| compound | space group | system | functional | remark | result | measured |
|---|---|---|---|---|---|---|
| Ba4Pt2ZnCuSb4 | Imm2 | -3% uniaxial strain along [001], other dimensions held | r2SCAN meta-GGA | - | mean nearest-neighbour distance 2.874 angstrom; shortest Sb–neighbor distance in the first coordination shell 2.580 angstrom; distance from Sb to its farthest first-shell neighbor 2.682 angstrom | - |
| tetragonal Al2 Rh1 V5 | P-4m2 | - | DFT-LDA | - | density of states within about 0.2 eV of the Fermi energy 0.813 states/eV per atom | - |
| tetragonal Ge1 Mn2 Pd1 | P4/mmm | - | HSE06 hybrid DFT | - | net magnetization 2.1 μ_B/atom | - |
| Cd3ZnSe3Te | Cm | at 4.5 GPa | r2SCAN meta-GGA | - | lowest optical phonon frequency at Γ (imaginary shown as negative) 16.75 1/cm | - |
| tetragonal Al2 In1 Li3 Se6 | I-4 | - | DFT (PBEsol) | - | E_f -1.0 eV/atom | - |
| trigonal ordered HgS0.25Te0.75 | P3m1 | - | WC | - | E_f -0.2 eV/atom | - |
| triclinic Cs2 K3 Rb1 S2 Se3 Te1 | P1 | - | PET-MAD-S 1.6 (machine-learned potential) | - | aggregate shear-wave velocity V_S 1.565 km s⁻¹; θ_D from the mean sound velocity 153.0 K | - |
| Sr3ZnGa3Si2 | P-62m | - | PBEsol+D3(BJ) | - | theoretical VBM–CBM gap 0.0 eV | - |
| In2AlP2As | Cm | at 2 GPa | HSE06 hybrid DFT | - | length of lattice vector a 21.19 angstrom; cell parameter along the b axis 4.083 angstrom; lattice constant c 7.073 angstrom; crystallographic density D_x 4.529 g cm⁻³; mean nearest-neighbour distance 2.444 angstrom; shortest In–neighbor distance in the first coordination shell 2.504 angstrom | - |
| monoclinic I8 Li2 Sc1 Y1 | C2/m | - | rev-vdW-DF2 | doubtful: it includes the strain energy of another functional's geometry | excess enthalpy over a mechanical mixture of P2/m LiYI4 and P2/m LiScI4 1.671 meV per atom | - |
| monoclinic Cd1 Ge1 S4 Sn1 Zn1 | Pm | - | r2SCAN meta-GGA | - | volume 24 Å3/atom | - |
| argyrodite Li6PO5Cl | - | - | HLE16 | - | theoretical minimum direct band gap 7.012 eV | - |
| V | Pm-3n | - | r2SCAN meta-GGA | - | density of states within about 0.4 eV of the Fermi energy 1.274 states/eV per atom; highest Gamma-point phonon wavenumber of the calculated cell 333.0 1/cm | - |
| HfGe2 | Cmcm | - | HSE06 hybrid DFT | - | theoretical VBM–CBM gap 0.0 eV | band gap = 0 eV (a metal, no gap) |
| Mn2Pt3 | I4/mmm | - | PET-OMat-S (machine-learned potential) | not the ground state | second-order elastic constant C44 80.21 GPa; ν (Hill average) 0.318; longitudinal wave speed c_L in a polycrystal 4.025 km s⁻¹; aggregate shear-wave velocity V_S 2.082 km s⁻¹; θ_D from the mean sound velocity 281.0 K | - |
| FePt2Hg | P4/mmm | - | r2SCAN meta-GGA | without LO-TO splitting | ω_max(Γ) 234 1/cm | - |
| rhombohedral Al3 Nb2 Ru1 | R-3m | - | LAK | - | density of states within about 0.2 eV of the Fermi energy 0.754 states/eV per atom | - |
| tetragonal Ag1 Hf1 Ti1 | P4/nmm | - | DFT (PBEsol) | without LO-TO splitting | ω_max(Γ) 294 1/cm | - |
| LaLuY2O6 | Pm | - | r2SCAN meta-GGA | - | shortest Y–neighbor distance in the first coordination shell 2.173 angstrom; distance from Y to its farthest first-shell neighbor 2.552 angstrom | - |
| monoclinic C2 Cr1 N4 Nb4 V1 | Cm | ε_biax = +3% in the (100) plane | r²SCAN+SOC | - | density of states within about 0.4 eV of the Fermi energy 0.384 states/eV per atom; strain-induced change in total energy 37.67 meV per atom; direction-averaged in-plane stress σ_ip (positive for tension) 19.03 GPa | - |
| cubic copper(I) nitride | Pm-3m | - | HSE06 hybrid DFT | - | volume 14 Å3/atom | volume = 13.87 Å³/atom (diffraction) |
| MnRu | P4/mmm | - | PBEsol+SOC | - | density of states within about 0.4 eV of the Fermi energy 1.153 states/eV per atom; maximum spin magnetic moment on a single atom 1.630 μ_B; largest orbital moment magnitude on any atom 0.012 μ_B | - |
| orthorhombic thiophosphoryl trifluoride | Pmn2_1 | pressure: 0.5 GPa | HSE06+D3 | - | theoretical VBM–CBM gap 6.1 eV | - |
| triclinic K1 S3 Sn1 | P-1 | - | r2SCAN meta-GGA | - | E_f -0.8 eV/atom | - |
| IrO2 | P42/mnm | +2% uniaxial strain along [100] | DFT (PBEsol) | - | dimensionless electron–phonon coupling λ_el-ph 0.157; electronic MFP λ_e (T = 300 K) 16.06 nm | - |
| zinc-blende beryllium sulphide | F-43m | ε_biax = +0.75% in the (110) plane | HSE06 hybrid DFT | - | theoretical minimum direct band gap 6.765 eV | - |
| Ag2CdSnS3Se | Cm | - | HISS | - | theoretical minimum direct band gap 1.683 eV; harmonic average of the effective mass of holes over crystal directions 0.432 mₑ; Hill-averaged shear modulus G_H 16.76 GPa; modulus of elasticity (Hill average) 45.66 GPa; ν (Hill average) 0.362; longitudinal wave speed c_L in a polycrystal 3.897 km s⁻¹ | - |
| tetragonal Al2 V2 Zr1 | P4/mbm | - | MACE-MPA-0 (machine-learned potential) | - | compression modulus 129 GPa | - |
| tetragonal Heusler FeRh2Sn | - | - | r2SCAN meta-GGA | - | length of lattice vector a 4.134 angstrom; lattice constant c 6.991 angstrom; crystallographic density D_x 10.57 g cm⁻³; mean nearest-neighbour distance 2.707 angstrom; average distance from Sn to its 12 nearest neighbors 2.779 angstrom | a = 4.15, c = 6.912 Å (tetragonally distorted Heusler, 293 K) |
| tetragonal Cl4 H2 K1 Rb1 | I422 | - | r2SCAN meta-GGA | - | length of lattice vector a 7.021 angstrom; lattice constant c 8.107 angstrom; crystallographic density D_x 2.230 g cm⁻³; mean nearest-neighbour distance 2.001 angstrom | - |
| orthorhombic Al1 Mn3 V2 | Cmmm | +1.6% [100] uniaxial strain | r2SCAN meta-GGA | doubtful | density of states within about 0.2 eV of the Fermi energy 0.337 states/eV per atom; spin polarisation near the Fermi level 49.89 %; maximum spin magnetic moment on a single atom 3.184 μ_B; strain-induced change in total energy 2.347 meV per atom; uniaxial stress (tension positive) 3.451 GPa | - |
| hexagonal H1 Mo1 | P6_3/mmc | - | r²SCAN-L | - | volume 9 Å3/atom | - |